## Sc2TeSe2 (space group #70)
a fit to the RPA's screening (on r2SCAN's bands) results
inverse range of the screening: 1.22 Å⁻¹

## Ga2Al2O5 (space group #15)
HSE06 results
theoretical band gap: 4.65 eV

## Zn2P (space group #164), (10-11) face
RPBE results
adsorption energy of H by RPBE: 0.24 eV
adsorption energy of OH by RPBE: 0.13 eV
adsorption energy of H less that of OH by RPBE: 0.11 eV

## Tb2Pd2Sn (space group #127)
r2SCAN results
volume: 21.9 Å³/atom

## Ca2NiSi3 (space group #20)
r2SCAN results
volume: 19.4 Å³/atom

## Na5Mg10In4GaTe20 (space group I-4)
the study of doping limits (r2SCAN+rVV10, against HSE06's band edges) results
p-type doping limit above the valence-band top: 1.18 eV
n-type doping limit below the conduction-band bottom: 0.92 eV
lower doping limit: 0.92 eV

## Fe7Co2 (space group #164), (01-11) face
r2SCAN results
surface energy: 2.78 J/m2

## Ir2ZnAl (space group Fm-3m)
r2SCAN results
magnetic moment: 0.00 μB/atom

## SmFe2Si2 (space group I4/mmm), (001) surface, no spin
PBEsol results
surface energy: 1.82 J/m2

## Cu2GeS3 (space group #44)
HSE06 results
theoretical least direct gap: 0.65 eV
theoretical band gap with spin-orbit coupling: 0.65 eV
experimental value: Cu2GeS3 (Cc): band gap 1.59 eV (exciton photoluminescence)

## TlBO3 (space group #62)
r2SCAN+rVV10 results
density: 8.15 g/cm³
energy above competing phases: 158 meV/atom
cohesive energy: 5.04 eV/atom

## HfTa2Co2CuInSn2 (space group #38), (131) face
r2SCAN results
surface energy: 1.13 J/m2